First-principles data

According to BLYP, a neutral platinum vacancy (site 1 of 2) in PtTa in Pmma, No. 51 (24-atom cell) has a density of states within about 0.4 eV of the Fermi energy of 0.628 states/eV per atom.

At the hybrid DFT (HSE06) level, neutral aluminum on the copper site (site 1 of 5) in Al3Cu7Ca2 in P2/m, No. 10 (24-atom cell) shows a density of states within about 0.4 eV of the Fermi energy of 0.345 states/eV per atom.

At the DFT (r2SCAN) level, gallium substituting for indium in InCuAgMg in F-43m, No. 216 (1 in 8) shows a density of states within about 0.4 eV of the Fermi energy of 0.215 states/eV per atom.

According to vdW-DF2, AuCu3La2As4 in P-4m2, No. 115 (remark: doubtful) has a density of states within about 0.4 eV of the Fermi energy of 0.213 states/eV per atom.

At the hybrid DFT (HSE06) level, substitutional cadmium (14-fold site) in β-W (1 in 32) shows a density of states within about 0.4 eV of the Fermi energy of 0.326 states/eV per atom.

According to HISS, Cu2AuAg7Mn in Cm, No. 8 has a density of states within about 0.4 eV of the Fermi energy of 0.224 states/eV per atom, a degree of spin polarisation around EF of -5.48 % and a max. atomic spin moment ms of 4.612 μ_B.

At the optB88-vdW level, SnGeSe3 in P-31m, No. 162 shows a density of states within about 0.4 eV of the Fermi energy of 0.363 states/eV per atom.

In experiments on Fe3Ga (Fm-3m), the ordered moment is 1.7 μB (for Fe). According to OFR2, L12 Fe3Ga in Pm-3m has a density of states within about 0.4 eV of the Fermi energy of 0.556 states/eV per atom, a degree of spin polarisation around EF of -21.78 % and a max. atomic spin moment ms of 2.389 μ_B.

In experiments on CoFe0.5Al0.5 (Pm-3m), the ordered moment is 2.68 μB (film, 10 nm, for Fe, 300 K, XMCD sum rules). At the DFT (LDA) level, full-Heusler AlFeCo2 shows a density of states within about 0.4 eV of the Fermi energy of 0.666 states/eV per atom, a degree of spin polarisation around EF of -32.63 % and a max. atomic spin moment ms of 2.627 μ_B.

At the hybrid DFT (HSE06) level, tantalum substituting for niobium in NbHf2Sb in P4/mmm, No. 123 (25% Ta) shows a density of states within about 0.4 eV of the Fermi energy of 0.494 states/eV per atom.

According to DFT-PBEsol, a neutral nickel vacancy (site 2 of 5) in GaNi14Ta in P4/mmm, No. 123 (32-atom cell) has a density of states within about 0.4 eV of the Fermi energy of 1.260 states/eV per atom, a degree of spin polarisation around EF of -39.02 %, a net spin magnetization integrated over the cell of 9.556 μ_B and a max. atomic spin moment ms of 0.684 μ_B.

At the DFT (r2SCAN) level, Cu4PtSr in P-6m2, No. 187 shows a density of states within about 0.4 eV of the Fermi energy of 0.279 states/eV per atom.

According to DFT-PBEsol, iron substituting for nickel in NiSr2Si3 in Pmm2, No. 25 (1 in 4) has a density of states within about 0.4 eV of the Fermi energy of 0.468 states/eV per atom, a degree of spin polarisation around EF of -8.83 %, a net spin magnetization integrated over the cell of 1.79 μ_B and a max. atomic spin moment ms of 1.720 μ_B.

According to DFT-PBEsol, nitrogen substituting for boron in GaTa5B2 in Fmmm, No. 69 (1 in 8) has a density of states within about 0.4 eV of the Fermi energy of 0.427 states/eV per atom.

According to r²SCAN+D3(BJ), a neutral O vacancy in Sr2CuO2Cl2 in I4/mmm (35-atom cell) has a density of states within about 0.4 eV of the Fermi energy of 0.096 states/eV per atom.

According to DFT (r2SCAN), tellurium substituting for selenium (site 3 of 3) in Sb4Se3 in R-3m, No. 166 (16.7% Te) has a density of states within about 0.4 eV of the Fermi energy of 0.098 states/eV per atom.